Calculations on AlBP2 (P3m1, no. 156) with HSE06@PBE yield a computed largest eigenvalue gap in the neighborhood of the Fermi level of 1.347 eV and a computed HOMO-LUMO energy gap ΔEHL of 1.347 eV.

Calculations on Fe substituting for Ti in BaPbTi2O6 (Imm2) (12.5% Fe) with PBE0 (remark: doubtful) yield a computed largest eigenvalue gap in the neighborhood of the Fermi level of 1.866 eV.

Calculations on Sc4AlInN6 (C2/m, no. 12) with DFT (r2SCAN) yield a computed largest eigenvalue gap in the neighborhood of the Fermi level of 1.354 eV and a computed HOMO-LUMO energy gap ΔEHL of 1.354 eV.

Calculations on P(N) in zinc-blende GaN (F-43m, no. 216) (1-in-27 replacement) with PBE0@PBE yield a computed largest eigenvalue gap in the neighborhood of the Fermi level of 3.132 eV and a computed HOMO-LUMO energy gap ΔEHL of 3.132 eV. When undoped GaN (zincblende, F-43m) is measured, the band gap is 3.23 eV (298 K).

With PBE+D3(BJ), we obtain for ordered Ge0.25Si0.75O2 (Immm, no. 71) a computed largest eigenvalue gap in the neighborhood of the Fermi level of 4.020 eV and a computed HOMO-LUMO energy gap ΔEHL of 4.020 eV.

Calculations on a neutral O interstitial in Ge3Si (P3m1) (32-atom cell) with HSE06@PBE yield a computed largest eigenvalue gap in the neighborhood of the Fermi level of 0.738 eV and a computed HOMO-LUMO energy gap ΔEHL of 0.738 eV.

With hybrid DFT (HSE06), we obtain for In3AlP3As (Pm, no. 6) a computed largest eigenvalue gap in the neighborhood of the Fermi level of 1.701 eV and a computed HOMO-LUMO energy gap ΔEHL of 1.701 eV.

With HSE06@PBE, we obtain for neutral v(Ga) (site 2 of 2) in InGa2Al2N5 (Cm, no. 8) (30-atom supercell) a computed largest eigenvalue gap in the neighborhood of the Fermi level of 1.080 eV, a computed HOMO-LUMO energy gap ΔEHL of 0.825 eV, a net spin magnetic moment per cell of 3 μB and a largest local magnetic moment (spin contribution) of 0.247 μB.

Calculations on Hg(Al) in K2AlF5 (P4/mmm, no. 123) (1-in-4 replacement) with PBE+D3(BJ) yield a computed largest eigenvalue gap in the neighborhood of the Fermi level of 3.645 eV and a computed HOMO-LUMO energy gap ΔEHL of 0.864 eV.

Calculations on neutral Te(Se) in MoSeTe (P-6m2, no. 187) (24-atom supercell) with rev-vdW-DF2 yield a computed largest eigenvalue gap in the neighborhood of the Fermi level of 0.668 eV and a computed HOMO-LUMO energy gap ΔEHL of 0.668 eV.

With DFT (PBEsol), we obtain for neutral S(Sn) (site 1 of 2) in SnSSe (R3m, no. 160) (24-atom supercell) a computed largest eigenvalue gap in the neighborhood of the Fermi level of 0.404 eV and a computed HOMO-LUMO energy gap ΔEHL of 0.404 eV. Measurements on SnSSe (alloy, P-3m1) find a band gap of 1.59 eV (nanostructure, diffuse reflectance).

With LAK, we obtain for MgB2TiO6 (R-3, no. 148) a computed largest eigenvalue gap in the neighborhood of the Fermi level of 3.459 eV and a computed HOMO-LUMO energy gap ΔEHL of 3.459 eV.

Calculations on P substituting for S (next to 1 Ca and 3 Cd) in CdHgCa2S4 (P3m1) (6.25% P) with DFT (r2SCAN) (remark: doubtful) yield a computed largest eigenvalue gap in the neighborhood of the Fermi level of 0.623 eV.

Calculations on Sb(Te) (next to 2 Cd, 1 Mg and 1 Zn) in MgCd2ZnTe4 (Amm2, no. 38) (1-in-16 replacement) with DFT (PBEsol) yield a computed largest eigenvalue gap in the neighborhood of the Fermi level of 0.807 eV and a computed HOMO-LUMO energy gap ΔEHL of 0.000 eV.

Calculations on Si(P) in BP (I-4m2, no. 119) (doped at 1 in 16, biaxially strained by +1.6% in the (001) plane) with mBJ yield a computed largest eigenvalue gap in the neighborhood of the Fermi level of 1.585 eV and a computed HOMO-LUMO energy gap ΔEHL of 0.000 eV. Experiment gives undoped BP (F-43m) a band gap of 2.0 eV (298 K).

With HSE06@PBE, we obtain for ordered Ta1.5Nb0.5O5 (Amm2, no. 38) a computed largest eigenvalue gap in the neighborhood of the Fermi level of 4.625 eV and a computed HOMO-LUMO energy gap ΔEHL of 4.625 eV.

With hybrid DFT (HSE06), we obtain for neutral Cu(i) in Mg3ICl5 (P31m, no. 157) (27-atom supercell) a computed largest eigenvalue gap in the neighborhood of the Fermi level of 2.660 eV, a computed HOMO-LUMO energy gap ΔEHL of 1.248 eV, a net spin magnetic moment per cell of 1 μB and a largest local magnetic moment (spin contribution) of 0.233 μB.

Calculations on neutral v(C) in Cs2PtC2 (P-3m1, no. 164) (30-atom supercell) with HSE06@PBE yield a computed largest eigenvalue gap in the neighborhood of the Fermi level of 1.468 eV, a computed HOMO-LUMO energy gap ΔEHL of 1.468 eV, a net spin magnetic moment per cell of 2 μB and a largest local magnetic moment (spin contribution) of 0.338 μB.

Calculations on Br(S) (site 4 of 4) in 8H-ZnS (1-in-24 replacement) with DFT (PBE) yield a computed largest eigenvalue gap in the neighborhood of the Fermi level of 2.170 eV and a computed HOMO-LUMO energy gap ΔEHL of 0.000 eV. When undoped ZnS (8H, P63mc) is measured, the band gap is 3.83 eV.

Calculations on neutral v(Te) (site 1 of 5) in ordered Cd0.8Zn0.2Te (Cm, no. 8) (30-atom supercell) with DFT (r2SCAN) yield a computed largest eigenvalue gap in the neighborhood of the Fermi level of 1.163 eV and a computed HOMO-LUMO energy gap ΔEHL of 1.163 eV. Measurements on Cd0.8Zn0.2Te (alloy, F-43m) find an optical gap of 1.57 eV (300 K, transmission cut-on energy, optical transmission).

With DFT (PBEsol), we obtain for N(C) in CaC2-II (C2/c, no. 15) (x_N = 25%) a computed largest eigenvalue gap in the neighborhood of the Fermi level of 1.415 eV and a computed HOMO-LUMO energy gap ΔEHL of 0.000 eV.

With DFT (PBE), we obtain for neutral Al(La) in LaYAl2O6 (R32, no. 155) (40-atom supercell) a computed largest eigenvalue gap in the neighborhood of the Fermi level of 4.335 eV and a computed HOMO-LUMO energy gap ΔEHL of 4.335 eV.

Calculations on a neutral Sb vacancy in a sheet of GeYSbTe4 (28-atom cell) with DFT-LDA yield a computed largest eigenvalue gap in the neighborhood of the Fermi level of 0.720 eV and a computed HOMO-LUMO energy gap ΔEHL of 0.000 eV.

With RPBE, we obtain for a neutral Cd vacancy (site 1 of 5) in Cd5HgS5Se (P3m1) (36-atom cell) a computed largest eigenvalue gap in the neighborhood of the Fermi level of 0.877 eV and a computed HOMO-LUMO energy gap ΔEHL of 0.000 eV.

With PBE+D3(BJ), we obtain for Te(Cl) in Na3OCl (Pm-3m, no. 221) (1-in-8 replacement) a computed largest eigenvalue gap in the neighborhood of the Fermi level of 2.054 eV and a computed HOMO-LUMO energy gap ΔEHL of 0.000 eV.

With HSE06@PBE, we obtain for a neutral Mg-on-Zn antisite in MgZn3O4 (Pm-3m) (32-atom cell) a computed largest eigenvalue gap in the neighborhood of the Fermi level of 3.175 eV and a computed HOMO-LUMO energy gap ΔEHL of 3.175 eV. Experiment gives MgZn3O4 (alloy, P63mc) a band gap of 3.83 eV (film, optical absorption).

Calculations on Hg(Li) (site 2 of 2) in Li4AgCl5 (R-3m, no. 166) (1-in-12 replacement) with PBE+D3 yield a computed largest eigenvalue gap in the neighborhood of the Fermi level of 1.964 eV and a computed HOMO-LUMO energy gap ΔEHL of 0.000 eV.

Calculations on Mg2SnGeO6 (R3) with HSE06@PBE yield a computed largest eigenvalue gap in the neighborhood of the Fermi level of 4.888 eV and a computed HOMO-LUMO energy gap ΔEHL of 4.888 eV.

Calculations on In(Ca) in MgCaO2 (R-3m, no. 166) (1-in-7 replacement) with hybrid DFT (HSE06) (remark: doubtful: the moment doesn't fit the electron count, so bands are partly filled on this k-mesh) yield a computed largest eigenvalue gap in the neighborhood of the Fermi level of 3.272 eV, a computed HOMO-LUMO energy gap ΔEHL of 0.000 eV, a net spin magnetic moment per cell of 0.751 μB and a largest local magnetic moment (spin contribution) of 0.287 μB.

Calculations on In2GaAlP4 (Pmm2, no. 25) with HSE06@PBE yield a computed largest eigenvalue gap in the neighborhood of the Fermi level of 1.878 eV and a computed HOMO-LUMO energy gap ΔEHL of 1.878 eV. Measurements on Al0.25Ga0.25In0.5P (alloy, F-43m) find a band gap of 2.25 eV (disordered alloy, at direct-indirect crossover composition).

With PBE+D3(BJ), we obtain for neutral v(O) in orthorhombic HgO (32-atom supercell) a computed largest eigenvalue gap in the neighborhood of the Fermi level of 1.518 eV and a computed HOMO-LUMO energy gap ΔEHL of 1.518 eV. Experimentally, undoped HgO (montroydite, Pnma) has a band gap of 1.9 eV.

Calculations on I substituting for Br in a sheet of Ge2PBr (1 in 8) with DFT (PBEsol) yield a computed largest eigenvalue gap in the neighborhood of the Fermi level of 1.098 eV and a computed HOMO-LUMO energy gap ΔEHL of 1.098 eV.